When InGaScAlO6 [R3] (+1% uniaxial strain along [0001]) is calculated with CHGNet 0.3.0 (machine-learned potential), the cell volume per atom is 10.9 Å3/atom.
We ran PBEsol on Al1 Cd1 Cu1 O3 [P3m1, trigonal] and found that its cell volume per atom is 10.5 Å3/atom.
When Ag1 Cu5 Sn2 [Pmm2, orthorhombic] is calculated with PET-OMAD-S (machine-learned potential), the cell volume per atom is 14.6 Å3/atom.
We ran PBE on Hg1 K2 O2 [I4/mmm, tetragonal] and found that its cell volume per atom is 21.7 Å3/atom. As measured, Hg1 K2 O2 (I4/mmm) has a volume of 21.42 Å³/atom (diffraction).
When AgCu [P3m1] (-2.25% biaxial strain in the (11-20) plane) is calculated with EAM (force field), the cell volume per atom is 14.4 Å3/atom.
We ran r²SCAN on Ge3 O8 Si1 [C2/m, monoclinic] and found that its cell volume per atom is 8.9 Å3/atom.
When 2H-SiC (under 5 GPa pressure) is calculated with PBE, the cell volume per atom is 10.3 Å3/atom. As measured, SiC (P63mc) at ambient pressure has a volume of 10.34 Å³/atom (diffraction).
When PdAg2Sn [Fm-3m] is calculated with PET-OMat-S (machine-learned potential), the cell volume per atom is 18.5 Å3/atom.
We ran PBEsol on Ga1 In5 Sb6 [Pm, monoclinic] and found that its cell volume per atom is 33.7 Å3/atom.
When Hf2 O6 Zr1 [Immm, orthorhombic] is calculated with SevenNet-0 (machine-learned potential), the cell volume per atom is 11.0 Å3/atom.
When CsReS4 [I41/amd] is calculated with SevenNet-0 (machine-learned potential), the cell volume per atom is 31.5 Å3/atom.
When Mn1 Ni1 [P-6m2, hexagonal] is calculated with PBEsol (remark: not the ground state; doubtful), the cell volume per atom is 10.3 Å3/atom. Measurements on Mn1 Ni1 (P4/mmm) find a volume of 11.89 Å³/atom (diffraction).
When GeSnC2 [R3m] is calculated with PBE, the cell volume per atom is 14.8 Å3/atom.
We ran PET-OMat-S (machine-learned potential) on RuCo [P3m1] (-1% biaxial strain in the (0001) plane) and found that its cell volume per atom is 12.2 Å3/atom.
We ran LDA on O2 Si1 [P6_222, hexagonal] (under biaxial strain of +1% in the (11-20) plane) and found that its cell volume per atom is 13.6 Å3/atom. When unstrained O2 Si1 (P6222) is measured, the volume is 13.23 Å³/atom (diffraction).
We ran PBE on Bi1 P3 [R-3m, rhombohedral] (under 2 GPa pressure) and found that its cell volume per atom is 23.2 Å3/atom.
We ran MACE-MPA-0 (machine-learned potential) on Ge1 Ir1 Pt1 Si1 [P2_1/m, monoclinic] (under uniaxial strain of -4.5% in the [010] direction) and found that its cell volume per atom is 15.4 Å3/atom.
When S2 Se2 Ta1 W1 [P3m1, trigonal] is calculated with PBE+D3(BJ), the cell volume per atom is 19.3 Å3/atom.
When Al3 As1 P2 [Pmm2, orthorhombic] is calculated with PET-OMat-S+D3(BJ) (machine-learned potential), the cell volume per atom is 21.0 Å3/atom.
When Ge1 O8 Si3 [C2, monoclinic] (under uniaxial strain of -0.8% in the [100] direction) is calculated with PET-OMat-S+D3(BJ) (machine-learned potential), the cell volume per atom is 13.9 Å3/atom.
When Ge4AlInN2 [P-6m2] is calculated with r²SCAN, the cell volume per atom is 17.6 Å3/atom.
We ran PET-OMAD-S+D3(BJ) (machine-learned potential) on Zn6SeTe5 [P3m1] (+2% uniaxial strain along [1-100]) and found that its cell volume per atom is 26.3 Å3/atom.
We ran SevenNet-l3i5 (machine-learned potential) on CsKHCl [P4mm] (+1.2% uniaxial strain along [001]) and found that its cell volume per atom is 34.3 Å3/atom.
We ran rev-vdW-DF2 on WPCl [P-6m2] and found that its cell volume per atom is 17.5 Å3/atom.